First-principles data

NiFe, slab cut parallel to the (001) plane, about 9 Å thick ({10-10} on the underlying hexagonal axes), with Ru for the outermost Fe by LDA (VWN) → density of states within about 0.2 eV of the Fermi level 1.425 states/eV per atom, spin polarisation near the Fermi level -24.97 %, largest spin moment on one atom 2.559 μB
WGeSi (No. 107) by DFT-PBEsol → density of states within about 0.2 eV of the Fermi level 0.158 states/eV per atom, mean Fermi velocity 5.013 10⁵ m/s, shear modulus (Hill average) 167.5 GPa, Young's modulus (Hill average) 397.9 GPa, elastic constant C11 385.6 GPa, elastic constant C12 137.2 GPa
tetragonal yttrium dicarbide (No. 139), neutral C-site vacancy (V_C), 24-atom cell by DFT-r2SCAN → density of states within about 0.4 eV of the Fermi level 0.235 states/eV per atom
In₄P₂AsSb (No. 25), neutral P on the In site (P_In) (next to 1 As, 2 P and 1 Sb), 32-atom cell by DFT-HSE06 → calculated widest gap near the Fermi level 0.570 eV, calculated gap between filled and empty levels 0.570 eV
CdZrN₂ (No. 166) by PET-MAD-S 1.6 (machine-learned potential) → volume 13 Å³ per atom
anatase-type zirconium dioxide (No. 141), (100)-oriented surface, 8.1 Å film by AM05 → calculated smallest direct gap 4.005 eV [lab value: bulk ZrO2 (monoclinic, P21/c): smallest direct gap 5.3 eV (electron energy loss spectroscopy)]
MgIn₂TiN₄ (No. 187), (112̄0)-oriented surface, 8.8 Å film by DFT-HSE06 → calculated smallest direct gap 1.265 eV
Ru₂CoNiAl₄ (No. 166), neutral Co on the Ni site (Co_Ni), 32-atom cell by DFT-PBE → density of states within about 0.4 eV of the Fermi level 0.289 states/eV per atom
hexagonal niobium disilicide, (0001)-oriented surface, 10.9 Å film by DFT-PBE → density of states within about 0.2 eV of the Fermi level 0.750 states/eV per atom
D0c Pt₃Al, (101)-oriented surface, 6.7 Å film by DFT-PBEsol → work function 5.2 eV
La₂GeBr₂ (No. 166), 2D form, 2 layers by PBE0@PBE → calculated smallest direct gap 1.490 eV
scheelite-type sodium perrhenate, (001)-oriented surface, 8.7 Å film by optB88-vdW (remark: doubtful: it includes the strain energy of another functional's geometry) → surface energy 0.4 J/m²
TiRh (No. 166), (112̄0)-oriented surface, 10.2 Å film by DFT-PBEsol → surface energy 2.0 J/m²
CsKSnCl₆ (No. 216), (110)-oriented surface, 3.7 Å film by PBE+D3(BJ) → ionization potential 7.1 eV
KLaSi2O6 (Pmn21) by SevenNet-0 (machine-learned potential) → formation energy -2.6 eV per atom
ZnAl₆ (No. 166), neutral N interstitial (Nᵢ), 28-atom cell, Al-rich by DFT-PBE → formation energy -0.8 eV
Ga6Se3Te2S, neutral Se vacancy (site 2 of 2) in a sheet, 36-atom cell by PBE+D3(BJ) (remark: doubtful) → electron affinity 4.7 eV
CoI₂ (cobalt iodide) (No. 164) by DFT (LDA) → net magnetic moment 0.4 μB per atom
InGaCuO4 (R3m) by DFT-PBE → lattice constant a 3.429 Å, lattice constant c 24.88 Å, density 6.136 g/cm³, mean distance to the nearest neighbour 1.998 Å, mean distance from In to its 6 nearest neighbours 2.240 Å
CGeSi₁₄ (No. 115), neutral Si-site vacancy (V_Si) (site 3 of 4), 32-atom cell, from the pure elements by MACE-MPA-0 (machine-learned potential) → formation energy 2.2 eV
ScInGa₂O₆ (No. 164) by DFT-PBEsol → mean electron effective mass 0.30 electron masses
GaInSb2 (P3m1) by LAK → calculated band gap 0.0 eV [lab value: Ga0.5In0.5Sb (alloy, F-43m): band gap 0.43 eV]
Ga₇AsSb₆ (No. 8), Sn substituting for Sb (Sn_Sb) (site 3 of 6), 1 in 18 by DFT-r2SCAN (remark: doubtful) → density of states within about 0.4 eV of the Fermi level 0.086 states/eV per atom
Li₂IrGa (No. 216), (110)-oriented surface, 4.2 Å film by DFT-PBE → density of states within about 0.2 eV of the Fermi level 0.401 states/eV per atom
Si₄GeSn₃ (No. 3) by DFT-PBE → density of states within about 0.4 eV of the Fermi level 0.074 states/eV per atom
Fe₂Ni (No. 164), (0001)-oriented surface, 7.4 Å film by DFT-PBE → density of states within about 0.2 eV of the Fermi level 1.252 states/eV per atom, spin polarisation near the Fermi level -76.79 %, largest spin moment on one atom 2.973 μB
In₂BrI (No. 38), (010)-oriented surface, 7.0 Å film by DFT-PBEsol → mean distance to the nearest neighbour 2.971 Å, distance between the film's outermost nuclei 4.617 Å, shortest distance between two atoms 2.741 Å
InGaN2 (P3m1), (11-20) surface, 5.0 Å film by MACE-MPA-0 (machine-learned potential) → surface energy 1.3 J/m²
In (indium) (No. 229) by DFT-r2SCAN (remark: doubtful) → density of states within about 0.4 eV of the Fermi level 0.505 states/eV per atom
2H-silicon carbide by DFT (LDA) → calculated widest gap near the Fermi level 2.252 eV, calculated gap between filled and empty levels 2.252 eV [lab value: band gap 3.2 eV (2H)]
Ag₂Ti₂SiGe (No. 31), (100)-oriented surface, 5.7 Å film by DFT-PBEsol → density of states within about 0.2 eV of the Fermi level 0.900 states/eV per atom
CoNi₂Si₆ (No. 71), (100)-oriented surface, 5.6 Å film by DFT (LDA) → work function 5.1 eV